PET-OMAD-S (machine-learned potential) predicts that FeB (iron monoboride) [P-6m2, #187] (biaxially strained by +2.25% in the (11-20) plane) has a volume of 8 Å³ per atom. Measurements on unstrained FeB (Pnma) find a volume of 8.23 Å³/atom (300 K, diffraction).